Computed values

According to MACE-MPA-0 (machine-learned potential), cubic Cu3N has an atomic volume of 13.9 Å³/atom. Experimentally, it has a volume of 13.87 Å³/atom (diffraction).
At the DFT (r2SCAN) level, Sn3Ge8Pb in P3m1, #156 (-0.75% biaxial strain in the (11-20) plane) shows an a-axis lattice constant of 4.218 Å, a cell length c of 20.88 Å, a calculated density of 5.875 g/cm3, a mean nearest-neighbour (NN) spacing of 2.556 Å, a distance from tin to the closest atom in its first coordination shell of 2.606 Å and a maximum first-shell bond length around tin of 2.659 Å.
At the rev-vdW-DF2 level, MgSrBaSb2 in Cmc2_1, #36 (remark: doubtful: it includes the strain energy of another functional's geometry) shows a formation enthalpy of -1.00 eV atom⁻¹.
At the SevenNet-0 (machine-learned potential) level, ZrHf2Ba3O9 in P-3m1, #164 shows an atomic volume of 15.0 Å³/atom.
According to BLYP, RhV in Pm-3m, #221 has an electronic DOS in a window of about ±0.2 eV centered on the Fermi energy of 1.579 states/eV per atom, an avg. Fermi velocity v_F of 2.727 10⁵ m/s, a spin polarization P close to the Fermi level of 67.90 % and a maximum local spin moment of 1.505 μ_B.
According to r2SCANh, MoCs2F5 in P4/mmm, #123 (+1.5% biaxial strain in the (001) plane, other dimensions held) (remark: not the ground state) has a computed VBM–CBM gap of 3.05 eV.
According to DFT (PBEsol), AlNaPoTe in Ima2, #46 (remark: doubtful) has a static k value of 17.5.
At the DFT (LDA) level, IrPbKH6 in F-43m, #216 shows an electron effective mass m* of 0.49 m₀.